DFT results

Q: What does rigid-ion Morse (force field) give for ZrGe$_3$O$_8$ [P2]?
A: The Θ$_D$ (elastic) is 694.9 K.

Q: What does DFT (r2SCAN) give for the (10$\bar{1}$0) facet of Sc$_2$Rh$_3$Ga [P$\bar{3}$m1] (11.4 Å slab)?
A: The calculated energy gap is 0.0 eV.

Task: estimate the PET-MAD-S 1.6+D3(BJ) (machine-learned potential) result for Ba$_2$SeH$_2$ [I4/mmm].
Answer: bulk modulus B 35 GPa

Q: What does r²SCAN+SOC give for the (100) surface of Sc3Se2S [Immm] (5.6 Å film)?
A: The average DOS within approximately ±0.2 eV of the Fermi level is 0.563 states/eV per atom.

Task: estimate the r²SCAN+SOC result for Hg replacing Ga in Sc$_6$Ga$_2$N [Fm$\bar{3}$m] (substitution level 1/8).
Answer: substitution energy E$_{sub}$ -0.1 eV

Task: estimate the BEEF-vdW result for PdNiAuIn$_2$ [P3m1].
Answer: average DOS within approximately ±0.2 eV of the Fermi level 0.424 states/eV per atom

Task: estimate the r²SCAN+D3(BJ) result for TiSn$_2$S$_2$Te$_4$ [C2/m].
Answer: ΔE$_f$ -0.5 eV/atom

Q: What does vdW-DF2 give for Al replacing Sb in Ni$_2$SnSb [Pmmn] (substitution level 1/8) (remark: doubtful: it includes the strain energy of another functional's geometry)?
A: The substitution energy E$_{sub}$ is -0.8 eV.

Q: What does DFT (PBEsol) give for the (110) facet of Mg$_2$TiAu$_3$ [P4/mmm] (8.9 Å slab)?
A: The average DOS within approximately ±0.2 eV of the Fermi level is 0.639 states/eV per atom and the maximum local spin moment is 0.664 Bohr magnetons.

Task: estimate the DFT (PBEsol) result for Ga replacing Ge in Ag$_2$GeS$_3$ [Cmc2$_1$] (substitution level 1/6).
Answer: calculated largest eigenvalue gap in the neighborhood of the Fermi level 0.408 eV and calculated gap between the highest occupied and lowest unoccupied levels 0.000 eV
As measured, undoped Ag2GeS3 (Cmc21) has a band gap of 1.98 eV (optical absorption edge).

Task: estimate the DFT (PBEsol) result for the (010) facet of Ti$_6$MoCo$_5$ [Cmmm] (6.3 Å slab).
Answer: vacuum work function 4.3 eV

Q: What does LAK give for SnO$_2$ [I4$_1$/amd] (remark: doubtful)?
A: The hole conductivity effective mass (directional harmonic mean) is 3.114 m_e.

Q: What does r²SCAN+SOC give for Mn5Si3-type Y$_5$Si$_3$?
A: The average DOS within approximately ±0.4 eV of the Fermi level is 0.560 states/eV per atom.

Q: What does DFT-LDA give for the (11$\bar{2}$0) facet of PdCoO$_2$ delafossite (7.0 Å slab)?
A: The average DOS within approximately ±0.2 eV of the Fermi level is 0.627 states/eV per atom, the DOS spin polarization near E$_F$ is -39.23 % and the maximum local spin moment is 1.460 Bohr magnetons.

Q: What does DFT (r2SCAN) give for Pd$_3$Cu$_3$Au$_2$ [Cmmm]?
A: The ρ is 13.03 g/cm3, the nearest-neighbor distance averaged over all atoms is 2.663 angstrom, the length of lattice vector a is 7.458 angstrom, the lattice parameter b is 7.843 angstrom, the c lattice constant is 3.940 angstrom and the average bond length from Cu to its 12 closest atoms is 2.729 angstrom.

Task: estimate the HISS result for Nb replacing Hf in HfIrAl$_5$ [P4/mmm] (substitution level 1/4).
Answer: average DOS within approximately ±0.4 eV of the Fermi level 0.276 states/eV per atom

Q: What does DFT (PBEsol) give for Ti$_6$MoCu [I4/mmm]?
A: The atomic volume is 16 Å³/atom.

Task: estimate the DFT (r2SCAN) result for AlIn$_3$O$_4$ [Amm2].
Answer: bulk modulus B 100 GPa

Q: What does hybrid DFT (HSE06) give for the (010) facet of double perovskite MgLa$_2$ZrO$_6$ (5.8 Å slab)?
A: The calculated energy gap is 4.4 eV.

Task: estimate the r²SCAN+SOC result for Mg$_2$Cd$_2$ZnS$_5$ [Cm].
Answer: calculated energy gap 2.5 eV

Q: What does DFT (r2SCAN) give for a neutral Mn-on-Cu antisite (site 1 of 2) in MnAuCu$_6$ [P$\bar{6}$m2] (supercell size: 24 atoms) (remark: not the ground state)?
A: The average displacement of first-nearest-neighbor atoms away from the defect site is 0.023 angstrom and the max. displacement of host atoms is 0.084 angstrom.

Task: estimate the DFT (r2SCAN) result for Zn substituting for Ga in Ga2Si2O7 [C2/m] (1 in 8).
Answer: total spin moment m$_s$ of the cell 1 Bohr magnetons and maximum local spin moment 0.090 Bohr magnetons

Q: What does DFT (r2SCAN) give for Fe3Al2B2 [Cmmm]?
A: The lowest zone-center optical phonon frequency (negative if imaginary) is 154.0 cm⁻¹.

Q: What does optB88-vdW give for the (001) facet of LaPdSn$_2$ [Cmcm] (9.3 Å slab) (remark: doubtful: it includes the strain energy of another functional's geometry)?
A: The specific surface energy is 0.8 J m-2.